First-principles data

Crystal; Space group; Theory; Remark; Result; lab value
monoclinic Ag1 Ni2 O4; P2/m, No. 10; r2SCAN; the magnetic order is undecided; "highest magnetic moment on any atom 0.87 μ_B; saturation magnetization 0.14 T; spin polarization ratio at the Fermi energy (absolute value) 45 %; min(E_non-FM) − EFM 3 meV per magnetic atom"; -
rhombohedral F6 Ir1 Ra1; R-3, No. 148; r2SCAN; the magnetic order is undecided; "highest magnetic moment on any atom 0.51 μ_B; saturation magnetization 0.10 T; min(E_non-FM) − EFM 0.0 meV per magnetic atom"; -
cubic iron oxyhydroxide; P2_13, No. 198; r2SCAN; -; "highest magnetic moment on any atom 3.80 μ_B; saturation magnetization 0.00 T; min(E_non-FM) − EFM -239 meV per magnetic atom"; "FeO(OH) (α (goethite), Pnma): ordered moment = 4 μB (for Fe); FeO(OH) (goethite, Pnma): saturation magnetisation = 0.0025 T (weak moment from uncompensated spins at vacancies)"
orthorhombic Cr1 Ni1 Rh1; Ama2, No. 40; r2SCAN; -; "highest magnetic moment on any atom 2.46 μ_B; saturation magnetization 0.00 T; spin polarization ratio at the Fermi energy (absolute value) 0.0 %; min(E_non-FM) − EFM -205.7 meV per magnetic atom"; -
Li2ZrTiO4; I-4m2; r2SCAN; -; "highest magnetic moment on any atom 0.84 μ_B; saturation magnetization 0.00 T; spin polarization ratio at the Fermi energy (absolute value) 0.0 %; min(E_non-FM) − EFM -155 meV per magnetic atom"; -
orthorhombic In1 Mn1 O5 Sr2; Ima2, No. 46; r2SCAN; -; "highest magnetic moment on any atom 3.08 μ_B; saturation magnetization 0.00 T; min(E_non-FM) − EFM -90 meV per magnetic atom"; -
rhombohedral Cr1 Mo1 O3; R-3, No. 148; r2SCANh; -; "highest magnetic moment on any atom 2.37 μ_B; saturation magnetization 0.00 T"; -
rhombohedral Mn2 O6 Pt1 Ti1; R3, No. 146; r2SCAN+U; -; "highest magnetic moment on any atom 4.15 μ_B; saturation magnetization 0.00 T; min(E_non-FM) − EFM -15.4 meV per magnetic atom"; -
monoclinic Mn1 Sb1 Zn1; P2_1/m, No. 11; r2SCAN+rVV10; -; "highest magnetic moment on any atom 3.60 μ_B; saturation magnetization 0.00 T; spin polarization ratio at the Fermi energy (absolute value) 0.0 %; min(E_non-FM) − EFM -12 meV per magnetic atom"; -
Li2OsNbO6; Pnn2; r2SCAN; -; "highest magnetic moment on any atom 1.32 μ_B; saturation magnetization 0.00 T; min(E_non-FM) − EFM -50 meV per magnetic atom"; -
rhombohedral S2 U2 Y1; R-3m, No. 166; r2SCAN; the magnetic order is undecided; "highest magnetic moment on any atom 0.17 μ_B; saturation magnetization 0.00 T; spin polarization ratio at the Fermi energy (absolute value) 0.0 %; min(E_non-FM) − EFM -3.5 meV per magnetic atom"; -
triclinic F6 Fe2 Na1; P1, No. 1; r2SCAN+U; -; "highest magnetic moment on any atom 4.01 μ_B; saturation magnetization 0.52 T; min(E_non-FM) − EFM -22 meV per magnetic atom"; -
hexagonal Pa3 Rh3 Th4; P6_3mc, No. 186; r2SCAN; the magnetic order is undecided; "highest magnetic moment on any atom 0.18 μ_B; saturation magnetization 0.04 T; spin polarization ratio at the Fermi energy (absolute value) 6 %; min(E_non-FM) − EFM 0.2 meV per magnetic atom"; -
Ni2PdCl6; P-3m1; r2SCAN; the magnetic order is undecided; "highest magnetic moment on any atom 1.60 μ_B; saturation magnetization 0.00 T"; -
MnO2; Pbcn; r2SCAN+U+rVV10; -; "highest magnetic moment on any atom 2.50 μ_B; saturation magnetization 0.00 T; min(E_non-FM) − EFM -15 meV per magnetic atom"; MnO2 (rutile, P42/mnm): ordered moment = 2.34 μB (for Mn, neutron scattering)
tetragonal ordered MnRh2Sn0.5Ge0.5; P4/nmm, No. 129; r2SCAN; -; "highest magnetic moment on any atom 4.00 μ_B; saturation magnetization 1.01 T; spin polarization ratio at the Fermi energy (absolute value) 70 %; min(E_non-FM) − EFM 11.1 meV per magnetic atom"; -
monoclinic Co4 Ga1 Y4; C2/m, No. 12; r2SCAN; the magnetic order is undecided; "highest magnetic moment on any atom 1.39 μ_B; saturation magnetization 0.22 T; spin polarization ratio at the Fermi energy (absolute value) 3 %; min(E_non-FM) − EFM 0.0 meV per magnetic atom"; -
Fe7SnN2; P4/mmm; PBE; -; "highest magnetic moment on any atom 2.93 μ_B; saturation magnetization 0.00 T; spin polarization ratio at the Fermi energy (absolute value) 0.0 %; min(E_non-FM) − EFM -7 meV per magnetic atom"; -
tetragonal F4 Rb2 V1; I4/mmm, No. 139; r2SCAN+U; -; "highest magnetic moment on any atom 2.27 μ_B; saturation magnetization 0.00 T; min(E_non-FM) − EFM -22 meV per magnetic atom"; -
EuNbO4; I41/a; r2SCAN; the magnetic order is undecided; "highest magnetic moment on any atom 5.97 μ_B; saturation magnetization 0.91 T; min(E_non-FM) − EFM 0.0 meV per magnetic atom"; -
lacunar spinel GaTi4S8; -; PBE; -; "highest magnetic moment on any atom 0.36 μ_B; saturation magnetization 0.00 T; spin polarization ratio at the Fermi energy (absolute value) 0.0 %; min(E_non-FM) − EFM -12 meV per magnetic atom"; -
orthorhombic Cr1 Si6 Ti2; C222, No. 21; r2SCAN; the magnetic order is undecided; "highest magnetic moment on any atom 0.18 μ_B; saturation magnetization 0.00 T; spin polarization ratio at the Fermi energy (absolute value) 0.0 %; min(E_non-FM) − EFM -1 meV per magnetic atom"; -
orthorhombic B4 Ru1 U1; Cmmm, No. 65; PBE; -; "highest magnetic moment on any atom 0.69 μ_B; saturation magnetization 0.00 T; spin polarization ratio at the Fermi energy (absolute value) 0.0 %; min(E_non-FM) − EFM -4 meV per magnetic atom"; -
LiCo3S4; I-42m; r2SCAN; -; "highest magnetic moment on any atom 2.24 μ_B; saturation magnetization 0.16 T; spin polarization ratio at the Fermi energy (absolute value) 95 %; min(E_non-FM) − EFM -148.2 meV per magnetic atom"; -